Simulation summary

## BrClHg2P (C2/m)
DFT-HSE06 results
calculated electronic band gap: 2.08 eV

## BaGa2GeS6 (P1)
an optimally tuned hybrid with spin-orbit coupling results
calculated electronic band gap: 4.41 eV
experiment: BaGa2GeS6 (trigonal, R3): band gap = 3.23 eV

## Cu4KSe4 (Cmmm)
DFT-r2SCAN results
calculated electronic band gap: 0.00 eV

## CrCuKSe3 (Cmcm)
DFT-PBE results
calculated electronic band gap: 0.00 eV

## P3Ru (P-1)
DFT-r2SCAN results
calculated electronic band gap: 0.09 eV

## ordered Ga0.5Al0.5Te (Pmn21)
DFT-HSE06 results
calculated electronic band gap: 1.46 eV

## F3LiO2Tl2 (P-3m1)
DFT-HSE06 results
calculated electronic band gap: 1.66 eV

## Co2FeMnP4 (Pmc21)
DFT-r2SCAN results
calculated electronic band gap: 0.00 eV

## FeSe (P4/nmm)
DFT-r2SCAN results
calculated electronic band gap: 0.71 eV

## wurtzite-kesterite Ag2S4SiZn
DFT-HSE06 results
calculated electronic band gap: 2.96 eV
experiment: optical gap = 3.28 eV (at an unstated temperature, by diffuse reflectance spectroscopy)

## B4GdNb (P6/mmm)
DFT-r2SCAN results
calculated electronic band gap: 0.00 eV

## BeZrN2 (Pnma)
DFT-HSE06 results
calculated electronic band gap: 3.04 eV

## Al4FeZr5 (Cm)
DFT-r2SCAN results
calculated electronic band gap: 0.00 eV

## AlF5Ni (Immm)
r²SCAN+U results
calculated electronic band gap: 4.77 eV

## BaC2CoO6 (R-3)
DFT-r2SCAN results
calculated electronic band gap: 1.73 eV

## CrVO4 (Cc)
HSE06+D3 results
calculated electronic band gap: 2.32 eV
experiment: CrVO4 (Cmcm): optical gap = 2.62 eV (from a Tauc plot for direct transitions, at room temperature, by optical absorption, on a pressed polycrystalline pellet)

## LaPtSi (P63/mmc)
DFT-PBE results
calculated electronic band gap: 0.00 eV
experiment: LaPtSi (tI12, I41md): band gap = 0 eV (a metal, no gap)

## PF3 (P213)
r²SCAN+D4 results
calculated electronic band gap: 6.34 eV

## CaMgP2Se6 (P-31c)
HSEsol results
calculated electronic band gap: 3.05 eV

## CoCs2O3 (C2/m)
r²SCAN+U results
calculated electronic band gap: 1.58 eV

## Li2Cd(CO3)2 (R-3)
GW (G₀W₀@r²SCAN) results
calculated electronic band gap: 6.58 eV

## Mn7O8 (C2)
r²SCAN+U results
calculated electronic band gap: 0.52 eV

## F6Li3Lu (P-31c)
DFT-r2SCAN results
calculated electronic band gap: 7.73 eV

## CaFe2S4 (P4/nbm)
DFT-r2SCAN results
calculated electronic band gap: 1.25 eV